First-principles data

With SevenNet-0 (machine-learned potential), we obtain for Zn5OTe4 in #82 a mean atomic volume of 26 Å³/atom.

With PET-OMAD-S (machine-learned potential), we obtain for B2In3N4P in #119 a mean atomic volume of 13 Å³/atom.

Calculations on TiNbGe2Si2 in #5 (ε_[010] = -0.8%, uniaxial) with r2SCAN yield a mean atomic volume of 15 Å³/atom.

With HISS, we obtain for RhCo2Pt2Al5 in P4/mmm (remark: doubtful) a mean atomic volume of 13 Å³/atom.

With r2SCAN, we obtain for Sr2Ti2P2OF2 in #139 a mean atomic volume of 17 Å³/atom.

Calculations on KLiCdO2 in C2/m with PBEsol yield a mean atomic volume of 15 Å³/atom.

Calculations on Mg2ZnAs2 in #72 (ε_[001] = +3%, uniaxial) with TM yield a mean atomic volume of 19 Å³/atom.

Calculations on Sn2PtS6 in #12 (pressure: 6 GPa) with r²SCAN+D3(BJ) yield a mean atomic volume of 19 Å³/atom.

With PBEsol, we obtain for Sn2SiGe2 in #160 (+1.2% equibiaxial strain in (0001)) a mean atomic volume of 27 Å³/atom.

With LDA, we obtain for Ge8SiC7 in #156 (pressure: 0.5 GPa) a mean atomic volume of 13 Å³/atom.

Calculations on NbVO5 in #129 with PET-MAD-S 1.6 (machine-learned potential) yield a mean atomic volume of 14 Å³/atom.

Calculations on SnClI in #62 (ε_[010] = -0.5%, uniaxial) with r²SCAN+rVV10 yield a mean atomic volume of 32 Å³/atom.

With r²SCAN+D3(BJ), we obtain for antimony telluride in #166 (-1.5% equibiaxial strain in (10-10)) a mean atomic volume of 31 Å³/atom.

Calculations on Ti2NbWC3 in #8 with PET-OMat-S (machine-learned potential) yield a mean atomic volume of 12 Å³/atom.

With MACE-MPA-0+D3(BJ) (machine-learned potential), we obtain for silane in #217 (-0.8% equibiaxial strain in (111)) a mean atomic volume of 12 Å³/atom.

With HSE06, we obtain for Ca5PdAg4 in #123 (ε_[100] = +1%, uniaxial) a mean atomic volume of 26 Å³/atom.

Calculations on GaAlBi2 in #25 (+3% equibiaxial strain in (001)) with PET-OMat-S (machine-learned potential) yield a mean atomic volume of 35 Å³/atom.

Calculations on Ti6CoPt in #139 (-1% equibiaxial strain in (001)) with HSE06 yield a mean atomic volume of 15 Å³/atom.

Calculations on TaNbC2 in #164 (pressure: 16 GPa) with PBEsol yield a mean atomic volume of 12 Å³/atom.

With MACE-MPA-0 (machine-learned potential), we obtain for Mn2FePtPd2 in #99 (remark: not the ground state) a mean atomic volume of 15 Å³/atom.

Calculations on α′-Ag3In in Pm-3m with r2SCAN yield a mean atomic volume of 18 Å³/atom. Measurements on Ag3In (Pm-3m) find a volume of 17.79 Å³/atom (diffraction).

With HSE06, we obtain for RbTlCu2H4 in F-43m a mean atomic volume of 15 Å³/atom.

Calculations on KCdCO3Cl in #187 with LDA yield a mean atomic volume of 16 Å³/atom.

Calculations on Y2TeS in R3m with LDA yield a mean atomic volume of 23 Å³/atom.